At the PBEsol+U level, trigonal BeZn2SeTe2 (space group P3m1) shows a theoretical smallest direct gap of 0.904 eV. According to LC-ωPBE, ZnAs2Te (space group R3m) (-0.5% biaxial strain in the (0001) plane) has a theoretical smallest direct gap of 4.744 eV. According to PBEsol, orthorhombic Sr2Ca2SiGe (space group Imma) (+1.5% biaxial strain parallel to (001)) has a theoretical smallest direct gap of 0.502 eV. At the DSH level, orthorhombic ZnGaNO (space group Pca2_1) shows a theoretical smallest direct gap of 3.144 eV. Experimentally, AgGaO2 (Pna21) has a band gap of 2.19 eV (powder). At the MS-PBEl level, α-AgGaO2 (space group R-3m) shows a theoretical smallest direct gap of 1.971 eV. According to HSE06, tetragonal Ca2Ni2O5 (space group P4/mmm) (+3.6% biaxial strain parallel to (110)) (remark: doubtful) has a theoretical smallest direct gap of 0.736 eV. According to r2SCAN+D3(BJ), hexagonal SiHBr3 (space group P6_3) (pressure: 4 GPa) has a theoretical smallest direct gap of 4.830 eV. At the HSE06 level, cubic LiTiIrSn (space group F-43m) shows a theoretical smallest direct gap of 2.242 eV, a hole mass (harmonic mean over directions) of 0.684 m_e, a shear modulus (Hill average) of 81.00 GPa, a Young's modulus (Hill average) of 208.8 GPa, an elastic constant C11 of 236.9 GPa and an elastic constant C12 of 128.7 GPa.